1. trigonal Mo4Ti8CN3 in P-3m1: r2SCAN density of states N(E) averaged over approximately E_F ± 0.4 eV 0.836 states/eV per atom
2. HfZr3S8 in Amm2: PBE atomic volume 21 Å3/atom
3. tetragonal TiVCN in P4/mmm: SevenNet-0 (machine-learned potential) compression modulus 271 GPa
4. tetragonal ZrAl2SrO6 in P4/mmm: LDA (remark: doubtful: it includes the strain energy of another functional's geometry) ΔE_f -3.5 eV atom⁻¹
5. cubic perovskite BaLiF3: SevenNet-0+D3(BJ) (machine-learned potential) VRH shear modulus G 38.51 GPa, Hill-averaged Young's modulus 97.08 GPa, C11 119.0 GPa, C12 41.80 GPa, C44 38.46 GPa, Poisson's ratio ν_H in the Hill approximation 0.260; vs experimental value: shear modulus 45.78 GPa (cubic, 293 K, Hill average of single-crystal elastic constants, ultrasonic pulse), C11 130 GPa, C12 46.5 GPa, C44 48.7 GPa, Poisson's ratio 0.244 (cubic, 293 K, Hill average of single-crystal elastic constants, ultrasonic pulse)
6. KMgAs in P4/nmm, +3% biaxial strain in the (100) plane, other dimensions held: PET-OMAD-S (machine-learned potential) lowest zone-centre optic mode frequency (negative when imaginary) 88.28 cm-1
7. rhombohedral Ti3La4O12 in R-3: SCAN calculated min. direct gap 3.440 eV; vs experimental value: band gap 3.95 eV (powder, diffuse reflectance onset)
8. cubic MoAs2 in Pa-3: LAK calculated bandgap energy 0.0 eV; vs experimental value: MoAs2 (C2/m): band gap 0 eV (a metal, no gap)
9. hcp Ag in P63/mmc: LDA lowest zone-centre optic mode frequency (negative when imaginary) 74.89 cm-1
10. hexagonal CdMg14Sb in P-6m2: SevenNet-l3i5 (machine-learned potential) ΔE_f 0.0 eV atom⁻¹
11. HfTiN2 in Pmmn, +2.4% shear strain between [010] and [001]: PBE average distance from each atom to its closest neighbor 2.165 Å, shortest N nearest-neighbour distance 2.135 Å, longest center-to-vertex distance in the N coordination polyhedron 2.256 Å
12. GaAl2N3 in C222, +3% biaxial strain in the (100) plane: PET-OMat-S (machine-learned potential) strain energy 16.59 meV atom⁻¹, mean in-plane normal stress in the tension-positive convention 7.708 GPa
13. orthorhombic NbP in Pnma, +2.4% (100) biaxial strain: WC density of states N(E) averaged over approximately E_F ± 0.2 eV 0.405 states/eV per atom
14. hexagonal SnCs4PCl3 in P-6m2: PBE (remark: doubtful) density of states N(E) averaged over approximately E_F ± 0.2 eV 0.198 states/eV per atom
15. monoclinic Ta2YLaO8 in P2, shear strain of +4.5% between the [010] and [100] directions: vdW-DF-cx m_e* 1.75 mₑ
16. monoclinic Ge3SiO8 in P2/m: PBE atomic volume 9 Å3/atom
17. CdZn3S4 in P3m1, -1.2% uniaxial strain along [1-100]: r2SCAN calculated bandgap energy 2.0 eV; vs experimental value: Cd0.25Zn0.75S (alloy, P63mc): band gap 3.2 eV (film, optical absorption)
18. orthorhombic Ti2ZrPb3O9 in Pmm2: PBEsol calculated min. direct gap 2.349 eV
19. Ti2Cl3Br3, 2D sheet, +0.5% in-plane biaxial strain: PBEsol (remark: doubtful) electron affinity 5.0 eV
20. orthorhombic TiHfSr2O6 in Pmm2, +3% (010) biaxial strain: r2SCAN mean in-plane normal stress in the tension-positive convention 7.836 GPa
21. monoclinic Na4Sb3Br3 in Cm: PET-OMAD-S (machine-learned potential) atomic volume 30 Å3/atom
22. orthorhombic GaY3O6 in Cmc21, -0.5% uniaxial deformation along [001]: MACE-MPA-0+D3(BJ) (machine-learned potential) atomic volume 13 Å3/atom
23. ZrS2, sheet, +0.75% biaxial strain in its plane: GFN1-xTB (tight binding) (remark: without LO-TO splitting) highest-frequency Γ mode without LO–TO splitting 277 cm-1
24. tetragonal In3Ru in P42/mnm, +1.5% uniaxial deformation along [001]: PET-OMAD-S (machine-learned potential) strain energy 1.161 meV atom⁻¹, stress along the uniaxial loading direction (positive for tension) 1.140 GPa